Calculated properties

Compound	Space group	System	Functional	Atomic volume [Å^3/atom]	observed
IrSnTe4	C2/m	[001] axis strained uniaxially by +4.5%	DFT-LDA	27	-
InVO4	I41/a	-	r2SCAN+D3(BJ)	11	InVO4 (Cmcm): volume 13.53 Å³/atom (diffraction)
Na3Ag3Sb2	R-3m	[0001] axis strained uniaxially by +2%	HSE	27	-
YRu2GeSi	I4mm	+1% biaxial strain in the (001) plane	GGA-PBEsol	17	-
TiMoS2Te2	P3m1	-	HSE06+D3(BJ)	21	-
RuZn2	P4/mmm	-	vdW-DF3-opt1	17	-
GaNbO4	C2/m	-0.75% biaxial strain in the (001) plane	PET-MAD-S 1.6 (machine-learned potential)	12	unstrained GaNbO4 (C2): volume 12.59 Å³/atom (diffraction)
InBi	P4/nmm	biaxially strained by +2.4% in the (001) plane	r2SCAN-L	32	unstrained InBi (P4/nmm): volume 29.88 Å³/atom (diffraction)